V3GaC in Cmcm / r²SCAN / formation enthalpy: -0.51 eV per atom
ordered ScIn0.8Ga0.2 in P4/mmm, no. 123 / GGA-PBEsol / formation enthalpy: -0.52 eV per atom
ZnB2GeO6 in R-3, no. 148 / MACE-MPA-0 (machine-learned potential) / formation enthalpy: -2.12 eV per atom
rubidium scandium bismuth selenide Rb2Sc2Bi2Se in I4/mmm, no. 139 / HSE06 (remark: doubtful: it includes the strain energy of another functional's geometry) / formation enthalpy: -1.00 eV per atom
ordered TiRhSb0.75As0.25 in P-43m, no. 215 / LDA (remark: doubtful: it includes the strain energy of another functional's geometry) / formation enthalpy: -0.85 eV per atom
Ca2ScAsO6 in Fm-3m, no. 225 / GGA-PBEsol / formation enthalpy: -2.68 eV per atom
sodium scandium bismuth oxide NaScBi2O6 in R3, no. 146 / LDA (remark: doubtful: it includes the strain energy of another functional's geometry) / formation enthalpy: -2.05 eV per atom
AuCd2 in Immm / PET-OMat-S (machine-learned potential) / formation enthalpy: -0.14 eV per atom
intermetallic Au3AgIn3Sn2 in C222_1, no. 20 / BLYP (remark: doubtful: it includes the strain energy of another functional's geometry) / formation enthalpy: -0.02 eV per atom
intermetallic Ti4AuAl3 in P4/mmm, no. 123 / r²SCAN+SOC / formation enthalpy: -0.46 eV per atom
Ba5YC6 in C2/m / GGA-PBEsol / formation enthalpy: 1.21 eV per atom
AgAlSiTe2Se2 in P1, no. 1 / PET-OMAD-S (machine-learned potential) / formation enthalpy: -0.32 eV per atom
Li2EuSmSi3 in Cmcm / PBE+U / formation enthalpy: -0.51 eV per atom
MgIn2SiSn2 in Ibam, no. 72 / PET-OMat-S (machine-learned potential) (remark: doubtful: it relaxed to a cell whose proportions differ from the given one's by over 8%) / formation enthalpy: 0.10 eV per atom
Ba2TiSTe2Se in Immm, no. 71 / r²SCAN / formation enthalpy: -1.82 eV per atom
titanium selenide Ti2Se3 in R-3m, no. 166 / rVV10 / formation enthalpy: -1.00 eV per atom
Ca2SiS4 in P21/m / MS-B86bl / formation enthalpy: -1.50 eV per atom
Pb3Ge5Se2Te6 in Cm, no. 8 / PET-OMat-S (machine-learned potential) / formation enthalpy: -0.23 eV per atom
ordered Hf0.5Zr0.5TiAs in Cmmm, no. 65 / AM05 (remark: doubtful: it includes the strain energy of another functional's geometry) / formation enthalpy: -1.01 eV per atom
yttrium scandium telluride YScTe in P4/nmm, no. 129 / LDA / formation enthalpy: -1.02 eV per atom
2H-tantalum(IV) sulfide / HSE06+D3(BJ) / formation enthalpy: -1.28 eV per atom; vs expt.: formation enthalpy -1.223 eV/atom (powder, Kubaschewski's thermochemical tables)
Au5Cu4Bi in P3m1 / LDA+SOC (remark: doubtful: it includes the strain energy of another functional's geometry) / formation enthalpy: 0.11 eV per atom
intermetallic Ba6InAu in I4/mmm, no. 139 / HSE06 / formation enthalpy: -0.28 eV per atom
intermetallic Zr2Sn in I4/mcm, no. 140 / r²SCAN / formation enthalpy: -0.51 eV per atom